First-principles data

Crystal; Space group; System; lab value; Method; Remark; Result
Hg3S2Se; R3m; -; -; Stillinger-Weber (force field); -; lowest zone-center optical phonon frequency (negative if imaginary) 42.12 cm-1
TaAsS; Immm; -; -; PET-MAD-S 1.6 (machine-learned potential); -; volume per atom 17.5 A^3/atom
C6H4BClF3NO2; C2/c; -; volume 12.17 Å³/atom (120 K, diffraction); r²SCAN+D3(BJ)-ATM; -; volume per atom 11.8 A^3/atom
KLaHfTiO6; F-43m; -; -; HSE06; -; calculated energy band gap 3.92 eV
Pt4Cu3AgSb8; P-3m1; on the lattice of Pt4Cu3AgBi8; -; r2SCAN; -; "average nearest-neighbor distance ⟨dNN⟩ 2.751 Å; average nearest-neighbor distance at the 6-coordinate Sb site 2.893 Å"
PbGe4SiN8; I-4; -; -; PBEsol; -; "elastic stiffness c33 237.4 GPa; elastic stiffness c44 106.6 GPa; Poisson's ratio (Voigt–Reuss–Hill average) 0.307; longitudinal wave velocity of the polycrystalline aggregate 6.576 km/s; polycrystalline shear wave velocity 3.467 km/s; elastic Debye temperature θD 505.9 K"
YZnPb2; P4/nmm; -; -; r2SCAN; -; ΔHf -0.38 eV per atom
CdPd5Zn2; I4/mmm; on the lattice of CdAg5Zn2; -; PBEsol; doubtful; D(E) averaged from about 0.2 eV below to about 0.2 eV above EF 0.385 states/eV per atom
CuCN; P6mm; -; -; HSE06; -; me* 0.45 m_0
awaruite (Ni3Fe); -; -; "C44 124 GPa (298 K), ordered moment 2.75 μB (for Fe, neutron diffraction); Ni3Fe (phase not stated): Debye temperature 400 K (calorimetric, approximate value, specific heat)"; r2SCAN; -; "elastic stiffness c44 143.6 GPa; largest atomic spin magnetic moment 3.167 μ_B; Poisson's ratio (Voigt–Reuss–Hill average) 0.288; longitudinal wave velocity of the polycrystalline aggregate 6.260 km/s; polycrystalline shear wave velocity 3.417 km/s; elastic Debye temperature θD 512.6 K"
FePd6Cu; P4/mmm; -; -; EAM (force field); -; lowest zone-center optical phonon frequency (negative if imaginary) 97.11 cm-1
KNiO6I; P312; +2.4% uniaxial strain along [0001], other dimensions held; -; r2SCAN; -; "50th-percentile optical transition energy 3.999 eV; strain-induced change in total energy 0.967 meV per atom; stress along the uniaxial loading direction (positive for tension) 1.321 GPa"
Sn6S2PoTe3; C2/m; -; -; MS-PBEl; -; calculated energy band gap 0.00 eV
Ga4Al2As3Bi3; P3m1; -; -; r2SCAN; -; volume per atom 27.2 A^3/atom
Ti6RhCu; Cmmm; -; -; PBEsol; -; volume per atom 15.3 A^3/atom
Li5NCl2; Immm; -; -; PBEsol; doubtful; hole effective mass (harmonic mean over directions) 2.951 m_0
Mo3Cr5; P4/mmm; -; -; MACE-MPA-0 (machine-learned potential); -; volume per atom 13.4 A^3/atom
Li2SnGeS4; Cm; -; -; SCAN+rVV10; doubtful; hole effective mass (harmonic mean over directions) 0.657 m_0
Pb7Se3Te4; R-3m; R-3m order with 43% unlike pairs; -; r2SCAN; doubtful; hole effective mass (harmonic mean over directions) 0.137 m_0
BiOF; R-3m; at 9 GPa; BiOF (P4/nmm) at ambient pressure: volume 14.57 Å³/atom (diffraction); PBEsol; -; volume per atom 14.2 A^3/atom
ZrRhPdCo; Pmmm; -; -; r2SCAN; -; ΔHf -0.58 eV per atom
Ta2IrO6; P-3m1; on the lattice of Ru2IrO6; -; HSE06; -; D(E) averaged from about 0.2 eV below to about 0.2 eV above EF 0.347 states/eV per atom
ordered Cs0.5Rb1.5S; P-4m2; -; -; r2SCAN; -; lowest zone-center optical phonon frequency (negative if imaginary) 45.14 cm-1
ZnCN2; P63/mmc; -; -; LDA; doubtful; hole effective mass (harmonic mean over directions) 1.269 m_0
LuAuTe2; R-3m; -; -; r2SCAN; -; "mass per unit volume 9.340 g/cm³; average nearest-neighbor distance ⟨dNN⟩ 3.025 Å; lattice parameter a 4.334 Å; c-axis length 20.57 Å; average nearest-neighbor distance at the 6-coordinate Lu site 3.050 Å"
Y3PdIn5; P-62m; -; -; MACE-MPA-0 (machine-learned potential); -; volume per atom 24.6 A^3/atom
Ga2Al5P7; R3m; -; -; PET-OMat-S (machine-learned potential); -; volume per atom 20.9 A^3/atom
C3H9ClGe; P21/m; at 4 GPa; -; r²SCAN+D3(BJ); -; hole effective mass (harmonic mean over directions) 1.346 m_0
hexagonal zinc metatitanate; -; -; band gap 3.1 eV; HSE06; -; "calculated smallest direct gap 4.860 eV; hole effective mass (harmonic mean over directions) 1.347 m_0"
Ti7FeN2; Fm-3m; -; -; HSE06; "not the ground state; doubtful"; "longitudinal wave velocity of the polycrystalline aggregate 7.272 km/s; polycrystalline shear wave velocity 3.709 km/s; elastic Debye temperature θD 514.2 K"
trirutile-type lithium hexafluorotitanate; -; at 9 GPa; -; G0W0+BSE; -; "EB of the lowest-lying direct exciton 2.918 eV; E_opt (first bright exciton) 7.332 eV; n at 589 nm including e–h interaction 1.551"
lanthanum monosilicate; C2/c; -1.5% biaxial strain in the (001) plane; -; HSE12s; -; me* 0.70 m_0